Calculated properties

At the PBEsol+SOC level, Sr2Co3Sb4 (space group P-4m2) (remark: doubtful) shows a magnetization M of 0.2 Bohr magnetons per atom.
According to r²SCAN, orthorhombic MnFe6Ni (space group Pmm2) has a magnetization M of 2.6 Bohr magnetons per atom.
According to HSE06, hexagonal LiTaO2 (space group P63/mmc) has a computed smallest valence-to-conduction band gap at the same k-point of 2.561 eV.
According to PBEsol+DMFT, orthorhombic TiCo3Pd5 (space group Imm2) has a largest persistent d-electron local moment in the paramagnet of 1.822 μ_B and a highest instantaneous on-site magnetic moment of the d electrons of 1.949 μ_B.
At the HSE06 level, orthorhombic Ba2TiSnO6 (space group Pmm2) shows a V/N of 13 A^3/atom.
At the r²SCAN level, tetragonal TlMnOSe (space group P4/nmm) shows a computed E_gap of 0.0 eV.
At the r²SCAN level, tetragonal Mg3Co4Ga (space group P4/mmm) (at the lattice parameters of Mg3Rh4Ga) (remark: doubtful: the cells may be in different spin or electronic states, so their differences needn't come from the stated change) shows an electronic density of states near the Fermi level (within about 0.2 eV) of 0.565 states/eV per atom, a spin polarisation near the Fermi level of -43.35 % and a largest single-site spin moment (m_max) of 1.632 μ_B.
According to HSE06, hexagonal LaCuSe2 (space group P63/mmc) has a V/N of 34 A^3/atom. When LaCuSe2 (P21/c) is measured, the volume is 23.06 Å³/atom (diffraction).